DFT results

Formula & experiment & Functional & Average volume per atom [A^3/atom] \\
\hline
CsCl-type VFe & volume 12.32 Å³/atom (diffraction) & DFT-LDA & 11.1 \\